Calculated properties

Q: What does r2SCAN+rVV10 give for TiVS<sub>2</sub>Se<sub>2</sub> [P-3m1] (with the lattice vectors of HfVS<sub>2</sub>Se<sub>2</sub>)?
A: The magnetic moment is 0.17 μB/atom.

Q: What does PBEsol give for Fe<sub>4</sub>CoPd<sub>3</sub>B<sub>4</sub> [Amm2] (with the lattice vectors of Fe<sub>4</sub>CoNi<sub>3</sub>B<sub>4</sub>)?
A: The magnetic moment is 0.60 μB/atom.

Task: estimate the r²SCAN result for Ni<sub>2</sub>Cu<sub>4</sub>Al [R3m].
Answer: magnetic moment 0.08 μB/atom

Q: What does mBEEF give for Pt<sub>10</sub>CuNi [P2/m]?
A: The magnetic moment is 0.15 μB/atom.

Q: What does HSE06 give for TiCrP8 [C2]?
A: The magnetic moment is 0.20 μB/atom.

Q: What does MVS give for C<sub>10</sub>H<sub>24</sub>Cu<sub>2</sub>N<sub>4</sub>O<sub>8</sub> [P-1] (at p = 4 GPa) (remark: not the ground state)?
A: The magnetic moment is 0.00 μB/atom.

Task: estimate the r²SCAN result for Li<sub>3</sub>CeSb<sub>2</sub> [P-3m1].
Answer: magnetic moment 0.17 μB/atom

Q: What does PBEsol give for Cr2NiAg [P4/mmm]?
A: The magnetic moment is 0.00 μB/atom.

Task: estimate the SOGGA11 result for Chevrel-phase UMo<sub>6</sub>S<sub>8</sub>.
Answer: magnetic moment 0.13 μB/atom

Q: What does BEEF-vdW give for LiNi<sub>2</sub>IO<sub>6</sub> [R3]?
A: The magnetic moment is 0.00 μB/atom.

Task: estimate the PBEsol result for UIr<sub>3</sub>B<sub>2</sub> [P6/mmm] (ε_[0001] = +0.5%, uniaxial).
Answer: magnetic moment 0.31 μB/atom

Q: What does TASK give for MnFe<sub>4</sub>Ni<sub>3</sub> [Pmm2]?
A: The magnetic moment is 2.09 μB/atom.

Q: What does BEEF-vdW give for Fe4Co3PdB4 [Amm2] (+1.8% shear strain between [100] and [010])?
A: The magnetic moment is 0.87 μB/atom.

Q: What does r²SCAN give for Ti<sub>3</sub>FePdNi<sub>3</sub> [P4mm] (with the lattice vectors of Mn<sub>3</sub>FePdNi<sub>3</sub>)?
A: The magnetic moment is 0.66 μB/atom.

Task: estimate the r2SCAN+rVV10 result for VPt3 [P63/mmc].
Answer: magnetic moment 0.28 μB/atom
Experiment gives VPt3 (Pm-3m) a saturation moment per atom of 0.025 μB (4.2 K, high-field magnetization to 150 kOe).

Q: What does rev-vdW-DF2 give for HoSBr [Pmmn] (on the lattice of HoSI)?
A: The magnetic moment is 1.33 μB/atom.

Q: What does PBEsol give for Fe4Co4PtNi [Amm2] (-1.5% uniaxial strain along [001])?
A: The magnetic moment is 1.72 μB/atom.

Task: estimate the r²SCAN result for FrCrF<sub>6</sub> [R-3m] (FM).
Answer: magnetic moment 0.12 μB/atom

Task: estimate the r²SCAN result for AgSmSe2 [R-3m] (on the lattice of NaSmSe2).
Answer: magnetic moment 1.26 μB/atom

Q: What does r²SCAN give for Pd<sub>9</sub>Ni<sub>2</sub>S [P4/mmm] (remark: doubtful)?
A: The magnetic moment is 0.41 μB/atom.

Q: What does BEEF-vdW give for TiCo6Al6 [Immm] (+2% biaxial strain in the (001) plane)?
A: The magnetic moment is 0.29 μB/atom.

Q: What does PBE0 give for H<sub>4</sub>CrO<sub>2</sub>Cl<sub>2</sub> [C2/m] (moments aligned ↑↑↓)?
A: The magnetic moment is 0.15 μB/atom.

Task: estimate the PBEsol+SOC result for FeCo3 [Pm-3m] (on the lattice of TiCo3).
Answer: magnetic moment 1.86 μB/atom

Task: estimate the PBEsol+SOC result for Ti2FeCo9 [P4/mmm].
Answer: magnetic moment 0.95 μB/atom

Q: What does LDA give for CrTeBr [C2/m]?
A: The magnetic moment is 1.00 μB/atom.

Q: What does PBEsol give for MnRh<sub>2</sub>Se<sub>4</sub> [C2/m]?
A: The magnetic moment is 0.62 μB/atom.

Task: estimate the PBEsol result for V<sub>3</sub>Ni [Pm-3n] (with the lattice vectors of V<sub>3</sub>Ir) (remark: doubtful).
Answer: magnetic moment 0.00 μB/atom

Q: What does r²SCAN give for Mn<sub>2</sub>Cd<sub>5</sub>Ga [Pbam]?
A: The magnetic moment is 0.95 μB/atom.

Q: What does MS2 give for Mn<sub>2</sub>Ga<sub>3</sub> [P-3m1] (biaxially strained by -3.6% in the (0001) plane)?
A: The magnetic moment is 0.69 μB/atom.

Q: What does r²SCAN give for Zr<sub>4</sub>Fe<sub>2</sub>IrRh [P4/mmm]?
A: The magnetic moment is 0.27 μB/atom.

Q: What does r²SCAN give for the cerium gold silicide CeAu₂Si₂ [No. 139]?
A: The magnetic moment is 0.20 μB/atom.

Q: What does PBEsol+SOC give for CrCu<sub>2</sub>ZnN [P4/mmm]?
A: The magnetic moment is 0.26 μB/atom.